{"compound": "SO2", "space_group": "P21", "system": "at 1.5 GPa", "method": "SevenNet-l3i5+D3(BJ) (machine-learned potential)", "volume [Å³ per atom]": 16.0, "observed": "SO2 (Aea2) at ambient pressure: volume = 18.45 Å³/atom (143 K, diffraction)"}
{"compound": "WMo2", "space_group": "P-1", "system": "at 15 GPa", "method": "optPBE-vdW", "volume [Å³ per atom]": 15.3}
{"compound": "CaCu", "space_group": "P63/mmc, hexagonal", "method": "HSEsol", "volume [Å³ per atom]": 26.5}
{"compound": "VCo4Al3", "space_group": "P4/mmm, tetragonal", "method": "HSE", "volume [Å³ per atom]": 11.7}